Simulation summary

With MACE-MPA-0 (machine-learned potential), we obtain for InFeRh₄Al₂ (#123) (remark: not the ground state) a C44 of 99.98 GPa, a Poisson's ratio ν_H in the Hill approximation of 0.326, a polycrystalline P-wave velocity of 5.652 km/s, a transverse acoustic velocity v_T in polycrystalline form of 2.870 km/s and a Θ_D (elastic) of 393.2 K.
With DFT-PBEsol, we obtain for YTa₃O₉ (#62) (remark: without LO-TO splitting) an ω_max(Γ) of 893 cm^-1.
Calculations on TiV₂CrC₄ (#160) (+0.75% isotropic strain within the (0001) plane) with PET-OMat-S (machine-learned potential) yield a strain energy of 1.705 meV/atom and an average in-plane stress (tensile positive) of 3.939 GPa.
With r²SCAN+D3(BJ), we obtain for HgIn₄As₄Te (#160) a theoretical energy band gap of 0.00 eV.
With PET-OMAD-S+D3(BJ) (machine-learned potential), we obtain for ordered InSe₀.₅S₀.₅ (#164) (remark: without LO-TO splitting) an ω_max(Γ) of 287 cm^-1.
Calculations on cubic CaSiO3 perovskite (Pm-3m) (-1.5% biaxial strain in the (001) plane) with DFT-HSE06 yield a theoretical energy band gap of 6.04 eV.
Calculations on In₃AuAl₃Ge₂ (#189) with DFT (LDA) (remark: doubtful) yield a near-Fermi-level density of states (DOS, window half-width ≈ 0.2 eV) of 0.370 states/eV per atom.
Calculations on Ti₅ZnGe₂ (#139) with DFT-r2SCAN yield a theoretical energy band gap of 0.00 eV.
Calculations on rhombohedral cadmium titanate with mTASK yield a theoretical energy band gap of 4.30 eV. Experimentally, CdTiO3 (R-3) has a band gap of 3.98 eV (film, 125.07 nm, UV-Vis transmission).
Calculations on Sc4RuIr (I422) (at 4 GPa) with DFT-HSE06 yield a volume of 19.3 Å3/atom.
With DFT-HSE06, we obtain for BaAg₂SiSe₂Te₂ (#42) (+3% axial strain along [001] at fixed cross-section) a theoretical smallest valence-to-conduction band gap at the same k-point of 1.618 eV, a strain energy of 2.699 meV/atom and an axial stress under uniaxial loading (tensile positive) of 1.008 GPa.
Calculations on Cr₂TaNbC₄ (#10) with DFT-r2SCAN yield an E_f of -0.34 eV atom⁻¹.
With DFT-r2SCAN, we obtain for HfNiGa (#189) (uniaxial strain ε = +2% along [0001]) a near-Fermi-level density of states (DOS, window half-width ≈ 0.2 eV) of 0.351 states/eV per atom.
With MS0, we obtain for Ta₂Te₃ (#12) a near-Fermi-level density of states (DOS, window half-width ≈ 0.2 eV) of 0.407 states/eV per atom.
Calculations on In₂AlGaS₄ (#1) with DFT-PBEsol yield an E_f of -0.66 eV atom⁻¹.
Calculations on Na₅CuN₂ (#139) with MACE-MPA-0 (machine-learned potential) yield a volume of 23.5 Å3/atom.
Calculations on CuGeF₆ (#143) with SevenNet-0 (machine-learned potential) yield an isotropic shear modulus μ (Hill approximation) of 15.33 GPa, an E_Hill of 38.80 GPa, a frequency of the highest optical mode at Γ in the computed cell of 637.0 cm^-1, a ΔE vs. R3̄ order of 53.50 meV/atom, a Poisson's ratio ν_H in the Hill approximation of 0.266 and a polycrystalline P-wave velocity of 3.440 km/s.
Calculations on C₄H₅F₂NO₂ (#14) (P = 3 GPa) with HSE06+D3(BJ) yield a volume of 8.0 Å3/atom. Experiment gives C4H5F2NO2 (P21/c) at ambient pressure a volume of 9.49 Å³/atom (293 K, diffraction).
Calculations on VSe (P63/mmc) (+2% biaxial strain in the (0001) plane, other dimensions held) with DFT-PBEsol (remark: not the ground state) yield a net magnetization of 1.08 Bohr magnetons per atom.
Calculations on RhPt₃ (#221) with vdW-DF-cx yield a volume of 14.8 Å3/atom.
With DFT-r2SCAN, we obtain for NbMoCo₈Al₂ (#156) (remark: doubtful; without LO-TO splitting) an ω_max(Γ) of 379 cm^-1.
Calculations on Cu₂HgSiS₄ (#31) with DFT-PBEsol (remark: doubtful) yield a reciprocal of the direction-averaged inverse hole effective mass of 0.444 m_0.
Calculations on MgY₂Ni₉ (#160) with DFT-PBEsol yield a net magnetization of 0.13 Bohr magnetons per atom.
Calculations on manganese diboride (#191) (using the NbB₂ cell parameters) with r²SCAN+SOC yield a near-Fermi-level density of states (DOS, window half-width ≈ 0.2 eV) of 0.470 states/eV per atom, a highest spin magnetic moment among all atomic sites of 3.535 μB and a largest absolute orbital contribution to an atom's magnetic moment of 0.005 μB. Experiment gives unstrained MnB2 (P6/mmm) an ordered moment of 2.6 μB (powder, for Mn, neutron diffraction).